Formula; Space group; System; expt.; Method; Remark; Result
Ta3O8; Pmma; -1.5% uniaxial strain along [010]; unstrained Ta3O8 (Pmma): volume = 13.02 Å³/atom (diffraction); HSE06 hybrid DFT; -; volume per atom 13.3 Å^3/atom
LuGaSn2; P4/nmm; -; -; PET-OMAD-S (machine-learned potential); -; "shear modulus (VRH average) 21.20 GPa; E_Hill 57.24 GPa; C11 87.63 GPa; C12 62.42 GPa; C13 41.48 GPa; C33 106.1 GPa"
NbGaO2; R-3m; -; -; SG4; -; "electronic density of states near the Fermi level (within about 0.2 eV) 0.354 states/eV per atom; mean Fermi velocity ⟨vF⟩ 5.553 10⁵ m/s"
Ba5SrLa2In8; I4/mmm; -; -; PET-MAD-S 1.6 (machine-learned potential); -; enthalpy of formation -0.58 eV/atom
GaAlSe2; I4/mcm; -; -; r2SCAN meta-GGA; -; conduction-band effective mass 0.31 m0
LaYO3; R-3; R-3-type order, 61% pairs of dissimilar atoms; -; HSE06 hybrid DFT; -; "unit cell dimension a 5.961 angstrom; unit-cell edge length c 15.53 angstrom; mass density 5.749 g/cc; mean distance to the closest neighbouring atom 2.274 angstrom"
KTlInTiCl6; R3; +2% biaxial strain in the (11-20) plane; -; r2SCAN meta-GGA; -; "largest local spin magnetic moment μ_spin 0.871 Bohr magnetons; E(ε) − E(0) -0.013 meV/atom; mean in-plane stress (negative in compression) 0.290 GPa"
CrSi; Pm-3m; -; CrSi (P213): volume = 12.33 Å³/atom (diffraction); r2SCAN meta-GGA; -; volume per atom 12.0 Å^3/atom
C8H6S2; P21/c; -0.75% uniaxial strain along [001]; -; rVV10; -; computed lowest direct band-gap energy E_dir 2.513 eV
TaMoCo3Cu; R3m; -; -; r2SCAN meta-GGA; -; "mass density 11.17 g/cc; mean distance to the closest neighbouring atom 2.505 angstrom; unit cell dimension a 4.718 angstrom; unit-cell edge length c 11.97 angstrom; average nearest-neighbor distance at the 16-coordinate Mo site 2.831 angstrom"
Y2FeC2; C2/m; +3% biaxial strain in the (001) plane, other dimensions held; -; GGA-PBEsol; -; "electronic density of states near the Fermi level (within about 0.2 eV) 0.610 states/eV per atom; DOS spin polarization near EF 8.91 %; largest local spin magnetic moment μ_spin 0.736 Bohr magnetons; E(ε) − E(0) 23.11 meV/atom; mean in-plane stress (negative in compression) 7.885 GPa"
CaPtGe2; R-3m; -; -; MACE-MPA-0 (machine-learned potential); -; enthalpy of formation -0.68 eV/atom
half-Heusler TbPtBi; -; lattice fixed to that of TbPtSb; -; PBEsol+U+SOC; -; "electronic density of states near the Fermi level (within about 0.2 eV) 0.029 states/eV per atom; largest local spin magnetic moment μ_spin 5.875 Bohr magnetons; maximum absolute site-resolved orbital moment m_orb 1.427 Bohr magnetons"
C2H6O2S; Cmcm; -; a = 7.129, b = 7.932, c = 7.177 Å (4 K, diffraction, on the paper's own axes); HSE06+D3; -; "b 7.927 angstrom; mass density 1.550 g/cc; mean distance to the closest neighbouring atom 1.184 angstrom"
SbAlBr6; C2/m; -; -; vdW-DF-C09; -; enthalpy of formation -1.14 eV/atom
CuNi2IO6; R3; -; -; vdW-DF2; doubtful: it includes the strain energy of another functional's geometry; enthalpy of formation -0.65 eV/atom
VFePd4; Cmmm; -; -; r2SCAN meta-GGA; doubtful; bulk modulus 174 GPa
Hf2Co6B; Fm-3m; ε_biax = +0.75% in the (001) plane; -; GGA-PBEsol; -; net spin moment 0.23 μ_B/atom
Cd4SSe3; Pmm2; -; -; MACE-MPA-0 (machine-learned potential); -; "shear modulus (VRH average) 12.99 GPa; E_Hill 35.28 GPa; ν_VRH 0.358; vL (polycrystal) 3.389 km s⁻¹; speed of sound (shear waves, polycrystal) 1.595 km s⁻¹; Debye temperature ΘD from the average sound velocity 173.6 K"
Al4ZrGeS10; Amm2; -; -; DSH; -; computed energy gap 1.53 eV
Mg2Ta2O7; C2/m; -; -; r2SCAN meta-GGA; -; volume per atom 13.5 Å^3/atom
BaInO3; Pm-3m; -; -; r²SCAN-L; -; computed energy gap 0.00 eV
CuGeF4; C2/c; at a pressure of 9 GPa; -; PBEsol+DMFT; -; "maximum long-time d-shell magnetic moment in the paramagnetic phase 0.966 Bohr magnetons; largest instantaneous d-electron local moment 0.986 Bohr magnetons"
Ni3AgCuGa3; Pmm2; -; -; SG4; -; computed energy gap 0.00 eV